Computed values

Task: estimate the PBEsol result for ScSbO4 (Cmmm) (-2% biaxial strain in the (010) plane).
Answer: computed bandgap energy 1.96 eV

Task: estimate the HISS result for AgInSn₂ (P4/mmm).
Answer: computed bandgap energy 0.00 eV

Task: estimate the MS2 result for Li2PbGeTeS2Se (Cm).
Answer: computed bandgap energy 1.72 eV

Q: What does r2SCAN give for CV₃ (Cmcm)?
A: The computed bandgap energy is 0.00 eV.

Q: What does vdW-DF-C09 give for zinc diphosphide (ZnP₂) (Pna2₁)?
A: The computed bandgap energy is 1.40 eV.
Experimentally, ZnP2 (β, monoclinic) has a band gap of 1.6 eV (single crystal, exciton series limit, exciton absorption series).

Q: What does HSE06 give for GaIn₃N₄ (R3m)?
A: The computed bandgap energy is 0.78 eV.

Task: estimate the GLLB-SC result for antifluorite Mg2Ge (Fm-3m).
Answer: computed bandgap energy 0.51 eV
In the lab, Mg2Ge (Fm-3m) shows a band gap of 0.54 eV (antifluorite, 298 K).

Task: estimate the DD-RSH-CAM+SOC result for Cd₃MgS₃Se (Cm).
Answer: computed bandgap energy 2.72 eV

Q: What does r2SCAN give for As₃Cs₄Mg₂PPb₂ (Fmm2)?
A: The computed bandgap energy is 0.00 eV.

Task: estimate the r2SCAN result for Br₅FHfRb₂ (I4mm).
Answer: computed bandgap energy 3.59 eV

Q: What does TPSS give for CHf₃N₃Ti (P3m1)?
A: The computed bandgap energy is 0.00 eV.

Task: estimate the HISS result for AtBa₂KO₆ (R-3).
Answer: computed bandgap energy 4.26 eV

Task: estimate the HSE06 result for CaGa₂PdSi (Imm2).
Answer: computed bandgap energy 0.00 eV

Q: What does HSE06 give for CaMnF6 (R-3m) (on the lattice of SrMnF6)?
A: The computed bandgap energy is 5.20 eV.

Task: estimate the r2SCAN result for In₅PSb₄ (I-4).
Answer: computed bandgap energy 0.17 eV

Task: estimate the HISS+SOC result for As₂BaNiZn (I-4m2).
Answer: computed bandgap energy 0.00 eV

Q: What does r²SCAN-L give for ScPd2Al3 (P6/mmm)?
A: The computed bandgap energy is 0.00 eV.

Task: estimate the HSE12 result for Mg₂STe (R3m) ((0001) in-plane biaxial strain of +4.5%).
Answer: computed bandgap energy 2.74 eV

Task: estimate the AM05 result for tin carbide (SnC) (P4₂/mnm).
Answer: computed bandgap energy 1.05 eV

Q: What does GW (G0W0 from HSE06) give for Al₃AsPSb (Cm)?
A: The computed bandgap energy is 1.75 eV.

Task: estimate the HSE06 result for C₃In₂N₆ (C2/m).
Answer: computed bandgap energy 2.43 eV

Q: What does PBEsol give for Ba₂Cu₃O₆Sr (C2/m)?
A: The computed bandgap energy is 0.00 eV.

Task: estimate the HSE06+D3(BJ) result for H3F2 (P1) (at 4.5 GPa).
Answer: computed bandgap energy 10.74 eV

Task: estimate the DD-r²SCANH result for potassium telluride (K₂Te) (P4/nmm).
Answer: computed bandgap energy 3.50 eV

Q: What does SOGGA give for ZnSnSb2 (I-42d) (-3% uniaxial strain along [110])?
A: The computed bandgap energy is 0.00 eV.
Measurements on unstrained ZnSnSb2 (I-42d) find a band gap of 0.4 eV.

Task: estimate the HSE06 result for SrBaNI (P-6m2).
Answer: computed bandgap energy 2.42 eV

Task: estimate the HSE06 result for InGaZnO4 (R3m) (+2% uniaxial strain along [0001], other dimensions held).
Answer: computed bandgap energy 2.87 eV
In experiments on unstrained InGaZnO4 (phase not stated), the band gap is 3.4 eV.

Task: estimate the r²SCAN+rVV10 result for WO2Cl2 (Cmcm) (remark: doubtful).
Answer: computed bandgap energy 2.74 eV
Experiment gives WO2Cl2 (Cc) a band gap of 2.8 eV (UV-vis diffuse reflectance).

Q: What does DD-RSH-CAM give for SbOCl2Br (C2/m)?
A: The computed bandgap energy is 3.23 eV.

Q: What does r²SCAN+SOC give for AlBaSc (I4/mmm)?
A: The computed bandgap energy is 0.00 eV.

Task: estimate the LDA result for BaCdNi₂ (R-3m).
Answer: computed bandgap energy 0.00 eV

Task: estimate the r2SCAN result for CaSe₃Zn₂ (P3m1).
Answer: computed bandgap energy 1.82 eV